Computed values

Task: estimate the DFT-PBEsol result for Cd₄Hg₂STe₅ (space group P3m1) (+2% biaxial strain in the (0001) plane, other dimensions held) (remark: without LO-TO splitting).
Answer: ω_max(Γ) 251 cm⁻¹

Task: estimate the DFT-HSE06 result for WMoO₆ (space group R3m) (at 4 GPa).
Answer: unit cell dimension a 5.340 Å, c 13.22 Å, ρ 5.734 g/cm^3, average nearest-neighbor distance 1.756 Å, d_min(W–first shell) 1.763 Å and distance from W to its farthest first-shell neighbor 1.763 Å

Task: estimate the DFT-r2SCAN result for VCuNi (space group P6̄m2) (on the lattice of VPtNi).
Answer: lowest optical phonon frequency at Γ (imaginary shown as negative) -140.9 cm⁻¹

Q: What does DFT-PBEsol give for Ag2B2SeTe3 (space group C2)?
A: The volume is 22.0 Å3/atom.

Q: What does DFT-HSE06 give for ScZrP2 (space group P4/mmm)?
A: The single-crystal elastic constant C13 is 38.20 GPa, the single-crystal elastic constant C33 is 313.5 GPa, the single-crystal elastic constant C44 is 62.38 GPa, the Hill-averaged Poisson ratio is 0.231, the polycrystalline longitudinal sound velocity is 7.301 km s⁻¹ and the polycrystalline transverse sound velocity is 4.319 km s⁻¹.

Task: estimate the DFT-PBEsol result for Rb₂InGaH₄ (space group Amm2) (on the lattice of K2InGaH4).
Answer: lowest optical phonon frequency at Γ (imaginary shown as negative) 71.70 cm⁻¹

Task: estimate the PET-MAD-S 1.6 (machine-learned potential) result for Sc₄InAl (space group Amm2).
Answer: volume 22.2 Å3/atom

Q: What does PET-OMat-S (machine-learned potential) give for Hf₄Ta₂Nb₂Si₃Ge (space group C2)?
A: The polycrystalline transverse sound velocity is 2.580 km s⁻¹ and the Debye temperature from elastic constants is 326.9 K.

Q: What does DFT-r2SCAN give for Y₆Cd₂AlIn₃ (space group I4mm)?
A: The volume is 25.9 Å3/atom.

As measured, unstrained ZrSi2 (Cmcm) has a band gap of 0 eV (metallic, no gap).
Q: What does MS-B86bl give for ZrSi2 (space group Cmcm) (+1.5% uniaxial strain along [100])?
A: The calculated VBM–CBM gap is 0.00 eV.

Q: What does DFT-r2SCAN give for CuCdAlS₃ (space group Cm) (remark: doubtful)?
A: The harmonic mean of the directional hole effective masses is 1.083 m_e.

Q: What does DFT-PBEsol give for NaLi₃Br₄ (space group Pm3̄m)?
A: The Voigt–Reuss–Hill shear modulus is 16.62 GPa, the modulus of elasticity (Hill average) is 41.31 GPa, the highest Γ-point phonon frequency of the simulation cell is 218.7 cm⁻¹, the formation energy referenced to the Fm3̄m phases of NaBr and LiBr is 26.83 meV atom⁻¹, the Hill-averaged Poisson ratio is 0.243 and the polycrystalline longitudinal sound velocity is 3.743 km s⁻¹.

Q: What does PET-OMat-S (machine-learned potential) give for Hf₂SnGeO₈ (space group Cmm2)?
A: The lowest optical phonon frequency at Γ (imaginary shown as negative) is 88.37 cm⁻¹, the lattice thermal conductivity at 300 K, averaged over x, y and z is 10.49 W m⁻¹ K⁻¹ and the κl,avg (300 K, no isotope scattering) is 10.59 W m⁻¹ K⁻¹.

As measured, Sn (Fd-3m) has a = 6.493 Å (diamond cubic (alpha)) and a density of 5.75 g/cm³ (gray tin).
Q: What does DFT-r2SCAN give for diamond cubic elemental tin?
A: The unit cell dimension a is 6.567 Å, the ρ is 5.569 g/cm^3, the average nearest-neighbor distance is 2.843 Å and the mean Sn–neighbor distance (4 nearest neighbors) is 2.843 Å.

Q: What does DFT-r2SCAN give for GaAl₄SbAs₄ (space group Imm2) (at 6 GPa) (remark: without LO-TO splitting)?
A: The ω_max(Γ) is 400 cm⁻¹.

Task: estimate the PET-OMat-S (machine-learned potential) result for Ga3AlAsSb3 (space group Pmm2).
Answer: volume 28.3 Å3/atom